First-principles data

With PBEsol, we obtain for nitrogen incorporated on the oxygen sublattice (site 3 of 6) in Ga3AlO6 (space group No. 8) (x_N = 16.7%) a lattice constant a of 12.40 Å, a lattice constant b of 2.999 Å, a lattice constant c of 5.825 Å, a mean distance from the doped site to its 4 nearest neighbours of 2.014 Å and a change in volume per atom of 2.323 %.
Calculations on rock-salt YS (space group Fm-3m) with PBE yield a lattice constant a of 5.527 Å, a density of 4.758 g/cm³, a mean distance to the nearest neighbour of 2.764 Å and a shortest distance between two atoms of 2.764 Å. In the lab, YS (Fm-3m) shows a = 5.466 Å and a density of 4.92 g/cm³ (cubic).
With PBEsol, we obtain for spinel Co3O4 a lattice constant a of 7.975 Å. Experiment gives it a = 8.083 Å (spinel).
With r2SCAN, we obtain for Sn substituting for In in InF3 (space group R-3c) (12.5% Sn) a lattice constant a of 5.328 Å, a lattice constant c of 14.65 Å, a mean distance from the doped site to its 6 nearest neighbours of 2.073 Å and a change in volume per atom of 1.520 %.